Calculations on Co2Cu4AgTi (space group Pmm2) with GGA-PBEsol yield a volume of 12.2 Å³ per atom.

Calculations on LiZrCoSi (space group F-43m) with GGA-PBEsol yield a volume of 13.0 Å³ per atom.

With PBEsol+D3(BJ), we obtain for BaSiS3 (space group C2/m) (remark: doubtful: it includes the strain energy of another functional's geometry) a formation energy of -1.49 eV per atom.

With r2SCAN meta-GGA, we obtain for Ag2MgSiO4 (space group I-4) (cell parameters taken from Ag2CdSiO4) a mean distance to the nearest neighbour of 1.925 Å and a mean distance from the Mg site to its 4 nearest neighbours of 2.013 Å.

Calculations on Pd6AuPt (space group P4/mmm) with HSE06 hybrid DFT yield a volume of 15.2 Å³ per atom.

With r2SCAN meta-GGA, we obtain for K3TaSe4 (space group I-42m) a formation energy of -1.24 eV per atom.

Calculations on MgZn5S6 (space group C222) (uniaxial [001] strain of -1%) with evGW0@PBEsol yield a calculated band gap of 3.72 eV.

Calculations on Li2MgSiS2Te2 (space group C2) with r2SCAN meta-GGA yield a shear modulus (Hill average) of 16.22 GPa, a Young's modulus (Hill average) of 42.43 GPa, a Poisson's ratio (Hill average) of 0.308, a longitudinal speed of sound in a polycrystal of 4.253 km/s and a transverse speed of sound in a polycrystal of 2.240 km/s.

Calculations on MgSc2SnO6 (space group P-6m2) with SevenNet-0 (machine-learned potential) yield a shear modulus (Hill average) of 43.90 GPa, a Young's modulus (Hill average) of 120.0 GPa, an elastic constant C11 of 204.5 GPa, an elastic constant C12 of 158.9 GPa, an elastic constant C13 of 102.9 GPa and an elastic constant C33 of 214.5 GPa.

With BEEF-vdW, we obtain for Hf2CS MAX phase (space group P63/mmc) (-3% biaxial strain in the (0001) plane, other dimensions held) a density of states within about 0.2 eV of the Fermi level of 0.167 states/eV per atom, an energy relative to the unstrained cell of 36.91 meV/atom and a mean in-plane stress, positive in tension of -14.06 GPa.

With TASK, we obtain for ilmenite-type ZnSnO3 (space group R-3) (+2.25% shear strain between [11-20] and [0001]) a calculated band gap of 3.06 eV. Experimentally, unstrained ZnSnO3 (R-3) has a band gap of 3.7 eV (powder, optical absorption).

Calculations on SrMoFeP2 (space group I-4m2) with MS-PBEl yield a density of states within about 0.2 eV of the Fermi level of 0.378 states/eV per atom, a spin polarisation near the Fermi level of -17.56 % and a largest spin moment on one atom of 2.275 μB.

Calculations on Ru3Al2Si (space group Cmmm) (+1.5% biaxial strain in the (100) plane) with optB86b-vdW yield a calculated band gap of 0.00 eV.

With GGA-PBEsol, we obtain for Mg2Si3 (space group Pnnm) (remark: doubtful) a density of states within about 0.2 eV of the Fermi level of 0.445 states/eV per atom.

Calculations on MgSc2HfO (space group P4/mmm) with MACE-MPA-0 (machine-learned potential) yield a bulk modulus of 99 GPa.

With r2SCAN meta-GGA, we obtain for Sr2AgAuBi2 (space group P-4m2) (+2% [100] uniaxial strain, lateral dimensions fixed) a mean distance to the nearest neighbour of 3.084 Å, a shortest distance from Sr to its first shell of neighbours of 3.085 Å and a longest distance from Sr to its first shell of neighbours of 3.144 Å.